First-principles data

EV93 run on Ti2CrMn2Fe (space group No. 12), on the lattice of Zr2CrMn2Fe (remark: doubtful) finished: calculated band-gap energy = 0.00 eV
rMGGAC run on CrPt3 (space group No. 221), on the lattice of CrAu3 finished: calculated band-gap energy = 0.00 eV
HISS+SOC run on BaLuTe2 (space group No. 166), on the lattice of BaLaTe2 finished: calculated band-gap energy = 0.00 eV
HSE06 run on Ba4AsBr5 (space group No. 71) finished: calculated band-gap energy = 2.28 eV
rMS-RPBEl run on La2AuAg3 (space group No. 25) finished: calculated band-gap energy = 0.00 eV
HSE06 run on NaRuF6 (space group No. 149) finished: calculated band-gap energy = 3.70 eV
HISS run on Li5Se (space group No. 189), on the lattice of Ag5Se finished: calculated band-gap energy = 0.00 eV
r2SCAN+rVV10 run on Ga2SeTe2 (space group No. 166), on the lattice of Sb2SeTe2 finished: calculated band-gap energy = 0.00 eV [observed: unstrained Ga2SeTe2 (defect zincblende with ordered vacancy planes, F-43m): band gap 1.22 eV (optical transmission and reflectance)]
r2SCAN0 run on Mg2Mn3O8 (space group P63mc) (remark: doubtful: the k-points may have missed a band edge, or a crossing of bands) finished: calculated band-gap energy = 4.53 eV
HISS run on perovskite YGaO3 (space group No. 62) finished: calculated band-gap energy = 7.08 eV
r2SCANh run on MgI2 (space group No. 186) finished: calculated band-gap energy = 4.56 eV
HSE06 run on chalcopyrite MgSiP2, at 1 GPa finished: calculated band-gap energy = 1.97 eV [observed: MgSiP2 (chalcopyrite, I-42d) at ambient pressure: band gap 2.34 eV (UV-vis-NIR transmittance)]
HISS run on MgCN2 (space group No. 194), +2.25% shear strain between [1-100] and [0001] finished: calculated band-gap energy = 5.64 eV
HISS run on RbLiSnCl6 (space group No. 149), at 2 GPa finished: calculated band-gap energy = 5.15 eV
PBEsol run on Li3MgLa2Pd4 (space group C222) finished: calculated band-gap energy = 0.00 eV
LDA run on In4NSb2As (space group No. 6) finished: calculated band-gap energy = 0.00 eV
HSE06 run on Mg2InAl3O8 (space group No. 166) finished: calculated band-gap energy = 5.29 eV
optB86b-vdW run on Sr2SBr2 (space group R-3m) finished: calculated band-gap energy = 3.49 eV
LDA run on GaAl3PAs3 (space group Cm), on the lattice of GaAl3PSb3 finished: calculated band-gap energy = 0.44 eV
HSE06 run on GeO2 (space group No. 61) finished: calculated band-gap energy = 4.18 eV [observed: GeO2 (rutile, P42/mnm): band gap 4.68 eV]
HSE06+D3 run on BeSe (space group No. 129), +1% uniaxial strain along [100], other dimensions held finished: calculated band-gap energy = 3.56 eV [observed: unstrained BeSe (F-43m): band gap 4.0 eV]
HSE06 run on Zn4O3S (space group No. 121), at 12 GPa finished: calculated band-gap energy = 2.54 eV
HISS run on SrSi2-type BaSi2, -2% biaxial strain in the (111) plane finished: calculated band-gap energy = 0.48 eV [observed: unstrained BaSi2 (phase not stated): band gap 1.3 eV (approximate value)]
HSE12 run on Pb4CdHgS4Se2 (space group No. 1) finished: calculated band-gap energy = 1.29 eV